DFT results

cubic Y2CuTe4 [Fd-3m, #227] by DFT (r2SCAN) → magnetic moment 0.0 μB per atom
monoclinic Mg2HfAs [P2/m, #10] by r2SCAN+rVV10 → magnetic moment 0.0 μB per atom
tetragonal VFe [I4/mcm, #140] by DFT (r2SCAN) → magnetic moment 0.0 μB per atom; vs observed: VFe (Pm-3m): saturation moment per atom = 0.41 μB (saturation magnetisation)
CuAs2O4 [P42/mbc] by HSE06+D3 (remark: the magnetic order is undecided) → magnetic moment 0.1 μB per atom; vs observed: net moment = 0.15 μB/atom (at 1.85 K, by SQUID magnetometry, on randomly oriented crystals)